At the PBE level, Pb2SO5 (space group C2/m) shows an avg. distance from Pb to its 3 NNs of 2.416 Å. According to PBE, HfTiSi2 (space group P21/m) has a minimum atomic pair distance r_min of 2.424 Å. In experiments on Sb2Se3 (Pnma), the volume is 26.92 Å³/atom (diffraction). At the rev-vdW-DF2 level, orthorhombic Sb2Se3 (space group Pnma) shows an atomic volume of 27.4 Å3/atom. At the r2SCAN level, the Pb₂SSe (110) surface (space group P4mm) (film thickness 15.3 Å) shows an E_vac − E_VBM of 4.56 eV.